DFT results

LaIr [R3̄m], in the unit cell of LaCo; DFT-HSE06; calculated energy band gap: 0.00 eV
Sc₂Te₃ [R3̄c]; DFT-PBEsol; polycrystalline shear modulus in the Voigt-Reuss-Hill approximation: 24.55 GPa; polycrystalline Young's modulus (Hill): 63.58 GPa; C11: 76.31 GPa; C12: 32.91 GPa; C13: 40.92 GPa
NaGeCl₃ [R3c], under biaxial strain of +1.5% in the (0001) plane; DFT-HSE06; calculated energy band gap: 4.89 eV
YNi₂Si₂ [I4/mmm], under biaxial strain of -1% in the (110) plane; DFT-r2SCAN; cell length a: 3.947 Å; c-axis length: 9.396 Å; crystal density: 5.955 g/cm³; average nearest-neighbor distance ⟨dNN⟩: 2.428 Å; minimum distance from Ni to its nearest neighbors: 2.281 Å; largest Ni–ligand distance in the first coordination shell: 2.281 Å; vs measured: unstrained YNi2Si2 (I4/mmm): a = 3.959, c = 9.55 Å (diffraction)
SnSi₅C₆ [P3m1], (0001)-plane biaxial strain: -2.4%, cell clamped out of plane; DFT-r2SCAN; energy difference ΔE with respect to the unstrained lattice: 23.88 meV atom⁻¹; half-trace of the in-plane stress tensor (compression negative): -14.82 GPa
RbZn5 [P6/mmm]; DFT (LDA); calculated energy band gap: 0.00 eV
Cu2CdSnTe4 [I-42m]; DFT-r2SCAN (remark: without LO-TO splitting); ω_max(Γ): 187 1/cm; vs measured: highest zone-centre phonon = 196 cm⁻¹ (powder, Raman)
La6InAgZn4 [I4/mmm]; DFT-HSE06; lowest zone-center optical phonon frequency (negative if imaginary): 30.34 1/cm
Ga₂Al₄P₃As₃ [P4̄m2]; DFT (LDA); calculated direct gap Eg,dir: 1.287 eV
ZrTaFe₂ [P4/mmm]; DFT-HSE06; density of electronic states g(E) within roughly 0.2 eV on either side of the Fermi level: 0.609 states/eV per atom; maximum local spin moment: 2.871 μ_B
epsilon-TiO; SCAN; calculated energy band gap: 0.00 eV
K2RbPS4 [I-42m]; DFT-PBEsol; volume: 30.5 A^3/atom